Computed values

* Na2In2S3Te [C2]: r2SCAN orientationally averaged effective hole mass (harmonic average) 0.660 m0, shear modulus (VRH average) 8.88 GPa, Hill-averaged Young's modulus 24.01 GPa, Poisson's ratio ν_H in the Hill approximation 0.351, polycrystalline longitudinal elastic wave velocity v_l 3.287 km s⁻¹
* triclinic Al₂Cd₂Te₆Zn [P1]: SG4 orientationally averaged effective hole mass (harmonic average) 0.419 m0
* tetragonal Al₂InN₄Sc [I4̄]: MS1 orientationally averaged effective hole mass (harmonic average) 1.543 m0
* In3Ga2Al2N7 [I-4m2]: LDA orientationally averaged effective hole mass (harmonic average) 0.378 m0
* tetragonal AgCuSiTe₄Zn [I4̄]: LDA orientationally averaged effective hole mass (harmonic average) 0.152 m0
* cubic Ag₄F₃H [Pm3̄m]: r2SCAN orientationally averaged effective hole mass (harmonic average) 0.650 m0
* ScGaAl2N4 [Pm]: PBEsol orientationally averaged effective hole mass (harmonic average) 2.749 m0, shear modulus (VRH average) 81.55 GPa, Hill-averaged Young's modulus 212.3 GPa, Poisson's ratio ν_H in the Hill approximation 0.302, polycrystalline longitudinal elastic wave velocity v_l 8.428 km s⁻¹
* hexagonal CuLuO₂ [P6₃/mmc]: r2SCAN (remark: doubtful) orientationally averaged effective hole mass (harmonic average) 4.607 m0
* monoclinic GeLi₂S₂Se₂Th [P2/m]: LDA orientationally averaged effective hole mass (harmonic average) 0.299 m0, shear modulus (VRH average) 26.55 GPa, Hill-averaged Young's modulus 67.52 GPa, max. Γ phonon freq. (computed cell) 319.9 cm⁻¹, Poisson's ratio ν_H in the Hill approximation 0.272, polycrystalline longitudinal elastic wave velocity v_l 3.978 km s⁻¹
* cubic O₈SiSnZn₄ [F4̄3m]: HSE06 (remark: doubtful) orientationally averaged effective hole mass (harmonic average) 2.338 m0
* trigonal FrLi₃S₂ [P3̄m1]: r2SCAN orientationally averaged effective hole mass (harmonic average) 2.973 m0
* orthorhombic AgBa₂La₂NaS₆ [Amm2]: BLYP orientationally averaged effective hole mass (harmonic average) 0.818 m0
* HgCPN [P21/m]: r2SCAN+SOC orientationally averaged effective hole mass (harmonic average) 0.847 m0
* orthorhombic ordered Sn₀.₅Ge₀.₂₅Si₀.₂₅ [I2₁2₁2₁]: HSE06 (remark: doubtful: the gap is so narrow that the bands may be inverted) orientationally averaged effective hole mass (harmonic average) 0.056 m0
* Ba2CN2O [R-3m]: r2SCAN orientationally averaged effective hole mass (harmonic average) 1.127 m0
* HfSe2Br2 [C2/m]: vdW-DF-C09 orientationally averaged effective hole mass (harmonic average) 1.167 m0
* Hf3PtS3Se5 [P3m1]: rVV10 (remark: doubtful: the gap is so narrow that the bands may be inverted) orientationally averaged effective hole mass (harmonic average) 0.279 m0
* tetragonal Cu₂LaLuO₂Te₂ [P4mm]: r2SCAN orientationally averaged effective hole mass (harmonic average) 0.425 m0
* trigonal BeCaHSb [P3m1]: TASK orientationally averaged effective hole mass (harmonic average) 0.281 m0
* monoclinic Ag₄S₂Te₂Ti [C2]: PBEsol orientationally averaged effective hole mass (harmonic average) 0.933 m0, shear modulus (VRH average) 16.63 GPa, Hill-averaged Young's modulus 45.15 GPa, max. Γ phonon freq. (computed cell) 383.7 cm⁻¹, mixing enthalpy with respect to I4̄2m Ag₄TiTe₄ and I4̄2m Ag₄TiS₄ 1.395 meV atom⁻¹, Poisson's ratio ν_H in the Hill approximation 0.358
* monoclinic Ba₂PbSe₄Sr [P2/m]: LDA (VWN) (remark: doubtful) orientationally averaged effective hole mass (harmonic average) 0.626 m0
* cubic CsLiO₄S [F4̄3m]: r2SCAN (remark: doubtful) orientationally averaged effective hole mass (harmonic average) 2.889 m0
* tetragonal BrI₃N₄Th₄ [I4mm]: r2SCAN+SOC orientationally averaged effective hole mass (harmonic average) 0.623 m0
* orthorhombic ordered ZnS₀.₂Te₀.₈ [Imm2]: PBEsol+D3 orientationally averaged effective hole mass (harmonic average) 0.365 m0
* orthorhombic ordered In₀.₅Ga₀.₅S [Pmn2₁]: LDA orientationally averaged effective hole mass (harmonic average) 0.747 m0
* rhombohedral Mg₂Pb₃S₅ [R3̄m]: rev-vdW-DF2 orientationally averaged effective hole mass (harmonic average) 0.248 m0
* CuAu-ordered CuGaS2 [P-4m2]: OFR2 orientationally averaged effective hole mass (harmonic average) 0.359 m0; vs experiment: CuGaS2 (I-42d): hole mass 0.69 m_e (single crystal, Hall-effect analysis)
* Na2HOBr [P21/m]: r2SCAN (remark: doubtful) orientationally averaged effective hole mass (harmonic average) 0.984 m0
* tetragonal CsH₂I₄Na [I422]: LDA orientationally averaged effective hole mass (harmonic average) 0.655 m0
* monoclinic BiLaNa₂STe₃ [Pm]: OFR2 (remark: doubtful) orientationally averaged effective hole mass (harmonic average) 0.584 m0
* trigonal MgTe₆Zn₅ [P3m1]: PBEsol orientationally averaged effective hole mass (harmonic average) 0.240 m0, shear modulus (VRH average) 20.67 GPa, Hill-averaged Young's modulus 54.11 GPa, elastic stiffness coefficient c11 77.60 GPa, elastic stiffness coefficient c12 35.06 GPa
* triclinic Ba₄S₅Se₃Si₂ [P1]: AM05 (remark: doubtful) orientationally averaged effective hole mass (harmonic average) 0.545 m0